DFT results

Formula	Symmetry	System	Theory	Remark	Result	measured
YAlIn2N4	P-42m, tetragonal	-	PBEsol	doubtful	static ε_r 12.1	-
InAlO3	R3m, rhombohedral	[11-20] axis strained by +1.5%, remaining dimensions unchanged	r2SCAN	-	mean distance to the closest neighbouring atom 1.941 angstrom; shortest In–neighbor distance in the first coordination shell 2.166 angstrom; maximum first-shell bond length around indium 2.200 angstrom	-
BeZn5S6	P3m1, trigonal	-	PBEsol	-	hole effective mass m_h* harmonically averaged over directions 0.478 m_0; VRH shear modulus G 36.27 GPa; VRH Young's modulus 94.64 GPa; c11 128.5 GPa; c12 59.03 GPa	-
CaVZnF6	P312	+3.6% biaxial strain in the (0001) plane	HSE06	-	calculated energy gap 2.86 eV	-
Ag2AlBTeSe3	P1, triclinic	-	r2SCAN	-	VRH shear modulus G 18.94 GPa; VRH Young's modulus 51.04 GPa; maximum zone-centre vibrational frequency of the computational cell 536.5 1/cm; ΔE_mix vs. I-4 Ag2AlBSe4 and I-4 Ag2AlBTe4 9.522 meV per atom; Hill-averaged Poisson ratio 0.347; polycrystalline longitudinal elastic wave velocity v_l 3.821 km s⁻¹	-
WAgPtNi	I-4m2, tetragonal	-	PBEsol	-	calculated energy gap 0.00 eV	-
YSc2GaO	P4/mmm, tetragonal	-	vdW-DF2	-	mean density of states in a window of roughly ±0.2 eV centred on E_F 0.700 states/eV per atom; ħω_p (directional average) 3.722 eV; Drude ħω_p (ab-plane component) 3.636 eV; bare c-axis plasma frequency ω_p,c 3.888 eV; direction-averaged ρλ 13.37 10⁻¹⁶ Ω m²; (ρλ)_ab 13.61 10⁻¹⁶ Ω m²	-
TiNbZn	Imm2, orthorhombic	lattice fixed to that of TiNbAl	LDA	-	calculated energy gap 0.00 eV	-
AgCd2AlTe4	I-42m, tetragonal	-	PBEsol	-	volume 32.0 A^3/atom	-
zinc-blende MgSe	F-43m	-	r2SCAN	-	cell length a 5.939 angstrom; mass density 3.275 g/cm^3; mean distance to the closest neighbouring atom 2.572 angstrom; shortest Mg–neighbor distance in the first coordination shell 2.572 angstrom; maximum first-shell bond length around magnesium 2.572 angstrom	MgSe (rock salt, Fm-3m): density 4.21 g/cm³
ordered In0.25Al0.75As	Cm, monoclinic	-	HSE06	-	volume 24.2 A^3/atom	-
Pb3MgSe4	P4/mmm	-	HSE06	-	calculated energy gap 0.70 eV	-
LiScTe2	P-3m1	-	rSCAN	-	calculated energy gap 0.78 eV	-
LaPtAu2	I4/mmm, tetragonal	-	r2SCAN	-	mean density of states in a window of roughly ±0.2 eV centred on E_F 0.410 states/eV per atom; average Fermi velocity 5.270 10⁵ m/s	-
hafnium dioxide	P42/nmc, tetragonal	-2.4% isotropic strain within the (100) plane	PBEsol	-	mean electronic dielectric constant ε_∞ 5.238; orientationally averaged refractive index in the long-wavelength limit 2.289	unstrained HfO2 (phase not stated): electronic permittivity 4 (from refractive index squared), refractive index 1.95 (infrared)
chalcopyrite CuTlSe2	-	-	r2SCAN	without LO-TO splitting	highest optical phonon frequency at Γ 191 1/cm	-
ZnPd2Cu	Fm-3m, cubic	+1.6% isotropic strain within the (110) plane	PBEsol	-	calculated energy gap 0.00 eV	-
W2GeSi3	C2	-	PBEsol	-	volume 13.7 A^3/atom	-
NbPS	Immm	-	r2SCAN+D3(BJ)+SOC	-	calculated energy gap 0.00 eV	band gap 0 eV (a metal, no gap)
MgPt2In	Fm-3m, cubic	-	r2SCAN	-	mass density 13.18 g/cm^3; mean distance to the closest neighbouring atom 2.788 angstrom; cell length a 6.438 angstrom; mean distance between the magnesium site and the 8 closest atoms 2.788 angstrom	-
MgZnCdSeTe2	C2, monoclinic	-	r2SCAN+D3(BJ)	-	mean electronic dielectric constant ε_∞ 6.391; orientationally averaged refractive index in the long-wavelength limit 2.528	-
CdSb2	I4122, tetragonal	(110) plane strained biaxially by +1.5%, remaining dimensions unchanged	LDA	-	mean density of states in a window of roughly ±0.2 eV centred on E_F 0.148 states/eV per atom; E(ε) − E(0) 4.261 meV per atom; mean in-plane stress σ_∥ (positive = tensile) 1.394 GPa	-
Ti6In2N	P-3m1, trigonal	-	PET-OMat-S (machine-learned potential)	-	E_f -0.59 eV atom⁻¹	-
PdCo8	I4/mmm, tetragonal	+2% isotropic strain within the (001) plane	r2SCAN	-	lattice strain Δd/d_0 of the (001) planes -2.524 %	-
MgHg2ZnTe2S2	Fmm2	-	PBEsol	-	E_f -0.47 eV atom⁻¹	-
RbKZnO2	I4mm, tetragonal	-	r2SCAN	-	E_f -1.43 eV atom⁻¹	-
Ag4O3	I41/amd	on the lattice of Cu4O3	r2SCAN	without LO-TO splitting	highest optical phonon frequency at Γ 900 1/cm	-
Ga2TaNbO8	P2, monoclinic	-	HSE06	-	θ_D from elastic constants 541.1 K	-
InGa2AlO6	R-3, rhombohedral	-0.75% isotropic strain within the (0001) plane	r2SCAN	-	E(ε) − E(0) 1.938 meV per atom; mean in-plane stress σ_∥ (positive = tensile) -3.977 GPa	-
ilmenite TiFeO3	-	-	PBEsol	-	volume 10.1 A^3/atom	volume 10.53 Å³/atom (diffraction)
Sc3Ir2In3	P-62m	on the lattice of Ti3Ir2In3	LDA	-	mean density of states in a window of roughly ±0.2 eV centred on E_F 0.602 states/eV per atom	-
CsNaZrF6	P312, trigonal	-	r2SCAN	-	hole effective mass m_h* harmonically averaged over directions 2.720 m_0; VRH shear modulus G 7.88 GPa; VRH Young's modulus 20.97 GPa; Hill-averaged Poisson ratio 0.330; polycrystalline longitudinal elastic wave velocity v_l 3.119 km s⁻¹	-